First-principles data

- Rh6FeIr in P-6m2, 1 + 1 superlattice: DFT (PBEsol) magnetic moment per atom 0.51 μB/atom
- CeAgGe in P63mc: PBEsol+SOC magnetic moment per atom 0.32 μB/atom
- Zr₂Mn₂Co₂SnPb in P4̄m2, m/n superlattice, m = 1, n = 1: PBEsol+SOC (remark: not the ground state; doubtful: the cells may be in different spin or electronic states, so their differences needn't come from the stated change) magnetic moment per atom 0.98 μB/atom
- Heusler TiCo2Sn in Fm-3m: DFT-LDA magnetic moment per atom 0.39 μB/atom [measured: net moment = 0.492 μB/atom (at 5 K, by SQUID magnetometry, on a polycrystal)]
- Hf-Co-Zn compound HfCo₄Zn in F4̄3m: DFT (PBEsol) (remark: doubtful) magnetic moment per atom 0.46 μB/atom
- CoAu2Ni2 in I4mm: DFT-LDA magnetic moment per atom 0.51 μB/atom
- UAsS in P4/nmm: DFT (PBEsol) magnetic moment per atom 0.73 μB/atom [measured: saturation moment per atom = 0.39 μB (4.2 K, spontaneous moment from easy-axis magnetisation)]
- MnPtSe4 in C2/m: PBEsol+SOC magnetic moment per atom 0.49 μB/atom
- ZrTaNbMoS₈ in Pm, m/n superlattice, m = 2, n = 2: DFT-LDA magnetic moment per atom 0.00 μB/atom
- PtMn2Ni2 in P4/m, 1 + 1 superlattice: TPSS magnetic moment per atom 1.79 μB/atom
- GdInO3 in P3m1, 1 + 1 superlattice: PBEsol+SOC magnetic moment per atom 1.39 μB/atom
- MnFeCo2Ge2 in Pmc21, 1 + 1 superlattice: v2-sregTM magnetic moment per atom 1.14 μB/atom
- Sc-Ru-Fe-Co compound Sc₆Ru₄FeCo in Pmmm, m/n superlattice, m = 1, n = 1: DFT (PBEsol) magnetic moment per atom 0.14 μB/atom
- Fe2MnPt2Ni in P4mm: HSE06 hybrid DFT (remark: not the ground state) magnetic moment per atom 2.01 μB/atom
- Ru-Co-Cu-Ni compound Ru₆Co₄CuNi in P3m1, m/n superlattice, m = 2, n = 2: DFT (PBEsol) magnetic moment per atom 0.57 μB/atom
- Cr-Fe-Pt compound CrFePt₂ in Pmm2: r2SCAN meta-GGA (remark: not the ground state) magnetic moment per atom 1.86 μB/atom
- V2Fe in I4/mmm: LDA (VWN) magnetic moment per atom 0.05 μB/atom
- Ti-Nb-Fe-Pt compound TiNbFe₃Pt₃ in Pmm2, m/n superlattice, m = 1, n = 1: v2-sregTM (remark: doubtful) magnetic moment per atom 0.58 μB/atom
- Nd2O3 in P-3m1: HSE06 hybrid DFT magnetic moment per atom 1.20 μB/atom
- La-Zr-Mn compound LaZrMn₄ in F4̄3m, m/n superlattice, m = 1, n = 1: DFT-LDA magnetic moment per atom 0.71 μB/atom
- BaSrRuNbO₆ in F4̄3m, m/n superlattice, m = 1, n = 1: OFR2 magnetic moment per atom 0.10 μB/atom
- Ir-Ni compound IrNi₄ in I4/m: r2SCAN meta-GGA magnetic moment per atom 0.73 μB/atom
- Cr₂Co₂SiGe in P3̄m1, m/n superlattice, m = 4, n = 4: DFT (PBEsol) magnetic moment per atom 0.67 μB/atom
- Co4Ni in Immm: r2SCAN meta-GGA magnetic moment per atom 1.58 μB/atom